cubic MgTiPtZn in F-43m, #216 by r2SCAN meta-GGA → electron occupation of the 3d subshell per titanium atom 3.2, barycentre of the filled part of the Ti 3d band referenced to the Fermi energy -1.80 eV, electron occupation of the 5d subshell per platinum atom 9.1, barycentre of the filled part of the Pt 5d band referenced to the Fermi energy -3.85 eV, electron occupation of the 3d subshell per zinc atom 10, barycentre of the filled part of the Zn 3d band referenced to the Fermi energy -7.55 eV
tetragonal AgAu₇Sn₂Sb₂ in I4/mmm, #139 by r2SCAN meta-GGA → calculated electronic band gap Eg with SOC included 0.00 eV
HfRuAl in Cmcm by r2SCAN meta-GGA → elastic constant C44 74.8 GPa, elastic constant C55 115 GPa, elastic constant C66 56.7 GPa
orthorhombic MgPdAuZn in Pmmm, #47 by r2SCAN meta-GGA → ε″ (interband, 0.5 eV) 63, ε″ (interband, 0.75 eV) 24, ε″ (interband, 1 eV) 12, ε″ (interband, 1.25 eV) 6.1, ε″ (interband, 1.5 eV) 4.0, ε″ (interband, 2 eV) 9.1
RbK2(CO3)2 in R-3m by r2SCAN meta-GGA → ε″ (interband, 3 eV) 0.00, ε″ (interband, 5 eV) 0.00
orthorhombic OsSi₂ in Cmce, #64 by r²SCAN shifted to the HSE06 gap → calculated optical absorption onset relative to Eg 0.78 eV, E_onset (direct absorption, α = 10/μm) 2.43 eV, optical absorption coefficient for vertical transitions at a wavelength of 589 nm 0.24 per μm, ideal solar cell efficiency for a 0.5 μm thick absorber with direct absorption only 12.2 %
ScTaRh2Bi2 in Pmn21 by r2SCAN meta-GGA → calculated Eg^dir 0.92 eV, calculated electronic band gap Eg with SOC included 0.72 eV
triclinic C₅H₁₀N₇NaO₂ in P-1, #2 by r²SCAN+rVV10 → average Bader volume of Na 8.9 Å³, average Bader volume of C 8.0 Å³, average Bader volume of O 20.0 Å³, average Bader volume of N 13.4 Å³, average Bader volume of H 4.4 Å³
orthorhombic ZrTi₂Rh₂In₃ in Amm2, #38 by r2SCAN meta-GGA → N_4d(EF) of Zr in states/(eV·Zr atom) 0.41, N_3d(EF) of Ti in states/(eV·Ti atom) 0.61, N_4d(EF) of Rh in states/(eV·Rh atom) 0.31, N_5s(EF) of In in states/(eV·In atom) 0.022, N_5p(EF) of In in states/(eV·In atom) 0.16
Cu3ScO6 in Cmmm by r2SCAN meta-GGA → B0 194 GPa
Rb2TcBr4Cl2 in I4/mmm by r²SCAN+rVV10 → calculated energy band gap 1.9 eV
PbZnCo2F8 in P2/m by r²SCAN+U → hull distance 75 meV per atom, density 5.59 g/cm^3, DFT+SOC formation energy -2.372 eV per atom
tetragonal PtCu₂ in I4₁/amd, #141 by r2SCAN meta-GGA → real permittivity ε′ at 633 nm -12, imaginary permittivity ε″ at 633 nm 20
orthorhombic Nb₂B₃ in Cmcm, #63 by r2SCAN meta-GGA → average Bader volume of Nb 12.1 Å³, average Bader volume of B 8.7 Å³
tetragonal Ta₂RhPt in I4/mmm, #139 by r2SCAN meta-GGA → real permittivity ε′ at 633 nm 3.3, imaginary permittivity ε″ at 633 nm 31
monoclinic La₃PtIn in P2₁/m, #11 by r2SCAN meta-GGA → V/N 31 Å³/atom
Nd2O2(O2) in C2/m by r2SCAN meta-GGA → b-axis electron effective mass 0.71 m_0, me* (13° from [100]) 0.72 m_0, electron effective mass me* at 13° from the (001) normal 2.1 m_0
monoclinic RbLiSO₄ in P2₁/c, #14 by r2SCAN meta-GGA → calculated Eg^dir 6.16 eV
rhombohedral Li₂TlMnBr₆ in R-3, #148 by r²SCAN+U+rVV10 → V/N 28 Å³/atom
monoclinic Ba₂RhZn in P2₁/m, #11 by r2SCAN meta-GGA → ε″ (interband, 0.5 eV) 36, ε″ (interband, 0.75 eV) 21, ε″ (interband, 1 eV) 21, ε″ (interband, 1.25 eV) 20, ε″ (interband, 1.5 eV) 15, ε″ (interband, 2 eV) 14
rhombohedral ordered Cs₃OBr₀.₅Cl₀.₅ in R3, #146 by r²SCAN+rVV10 → formation enthalpy -1.6 eV per atom
Rh2CrGe in I4/mmm by r2SCAN meta-GGA → average Bader volume of Rh 15.8 Å³, average Bader volume of Cr 9.7 Å³, average Bader volume of Ge 13.1 Å³
SrNiPdSn2 in I-4m2 by r2SCAN meta-GGA → intraband plasma frequency 5.08 eV, Fermi-surface rms average of vF 6.21 ×10⁵ m/s, ρλ 12.3 ×10⁻¹⁶ Ω m², plasma frequency along the direction where it is lowest 4.97 eV, highest plasma frequency ωp in any direction 5.14 eV, product of resistivity and electron mean free path along the most favourable axis 11.4 ×10⁻¹⁶ Ω m²
K4Fe3F12 in C2/m by r²SCAN+U → magnetic transition temperature from mean-field theory (MFT) 190 K, Curie-Weiss temperature θCW -179 K
monoclinic Li₃VSiO₄(CO₃) in P2₁/m, #11 by r²SCAN+U → nearest-neighbour C–O distance 1.27 Å, nearest-neighbour Si–O distance 1.62 Å, nearest-neighbour Li–O distance 1.91 Å, nearest-neighbour V–O distance 1.95 Å
monoclinic Mg₃Au₄Ga₂ in C2/m, #12 by r2SCAN meta-GGA → N_5d(EF) of Au in states/(eV·Au atom) 0.066, N_4s(EF) of Ga in states/(eV·Ga atom) 0.081, N_4p(EF) of Ga in states/(eV·Ga atom) 0.45
VRhGa2 in P4/mmm by r2SCAN meta-GGA → formation enthalpy -0.4 eV per atom
WPt2Cu in P4/mmm by r2SCAN meta-GGA → calculated energy band gap 0.0 eV
TiIn2 in P4/mmm by r2SCAN meta-GGA → DOS(EF) 0.47 per eV per atom
Sm2RuGe2 in C2/m by r2SCAN meta-GGA → V/N 22 Å³/atom [experiment: volume = 21.35 Å³/atom (diffraction)]
Sc4MgCo3 in P4/mmm by r2SCAN meta-GGA → site-projected magnetic moment of Mg 0.04 μ_B
tetragonal Pa₂CoC₂ in I4/mmm, #139 by r2SCAN meta-GGA → ε″ (interband, 3 eV) 18, ε″ (interband, 5 eV) 9.3